DFT results

crystal  symmetry  case  measured  theory  remark  result
NbVN2  Pmma  neutral N vacancy (next to 2 Nb and 4 V), 32-atom cell  -  DFT-PBE  -  density of states N(E) averaged over approximately E_F ± 0.4 eV 0.462 states/eV per atom
TaSiC2  P3m1  -  -  DFT-PBEsol  -  density of states N(E) averaged over approximately E_F ± 0.2 eV 0.491 states/eV per atom; average Fermi velocity 3.302 10⁵ m/s
Sr₂SnSbP₂  P4mm  -  -  r2SCAN+SOC  doubtful  density of states N(E) averaged over approximately E_F ± 0.4 eV 0.237 states/eV per atom
KO₄Cl  -  (001) film, about 7 Å thick, with S for the outermost O  -  RPBE  -  electron affinity χ 3.81 eV
MoIrCuAl₆  Cm  Li replacing Cu (Li_Cu), 1 in 4  -  DFT-PBE  -  density of states N(E) averaged over approximately E_F ± 0.4 eV 0.444 states/eV per atom
ordoñezite (ZnSb₂O₆)  -  (001) facet, 14.0 Å film  -  DFT-PBEsol  -  nearest-neighbor distance averaged over all atoms 1.969 Å; vertical distance between the film's topmost and bottommost nuclei 13.10 Å; shortest interatomic distance 1.881 Å
SrAuSi₃  I4mm  neutral vacant Si site (Va_Si) (5-fold site), 25-atom cell  -  DFT-PBEsol  -  density of states N(E) averaged over approximately E_F ± 0.4 eV 0.279 states/eV per atom
W₃S₄Se₂  Cm  sheet, 2 layers  -  DFT-PBE  -  theoretical minimum direct band gap 1.195 eV
Nb₂CAl  R-3m  Ga replacing Al (Ga_Al), 14.3% Ga  -  DFT (r2SCAN)  -  density of states N(E) averaged over approximately E_F ± 0.4 eV 0.515 states/eV per atom
ilmenite-type MnSnO₃  R-3  Nb replacing Sn (Nb_Sn), 1 in 8  -  DFT (r2SCAN)  -  substitution energy -2.21 eV
TeSe  C2  neutral O interstitial (Oᵢ), 36-atom cell, Se-rich  -  DFT-PBE  -  formation energy -0.51 eV
GaP  -  -  volume = 20.24 Å³/atom (diffraction)  DFT-PBE  -  average volume per atom 20.8 A^3/atom
La₃LuO₆  Cm  neutral native Lu interstitial (Luᵢ), 30-atom cell  -  DFT (r2SCAN)  -  theoretical largest spacing between adjacent energy levels near the Fermi level 3.076 eV; theoretical energy gap between occupied and unoccupied states 0.000 eV
ZrHfN₂  P4/mmm  (110) facet, 11.3 Å film  -  DFT-PBEsol  -  density of states N(E) averaged over approximately E_F ± 0.2 eV 0.316 states/eV per atom
KNaSb₂O₆  R3  -  -  DFT-PBE  doubtful  harmonic mean of the directional hole effective masses 4.512 mₑ
ThPt₂  Fd-3m  Sr replacing Th (Sr_Th), 1 in 8  -  PET-OMat-S (machine-learned potential)  -  substitution energy 0.16 eV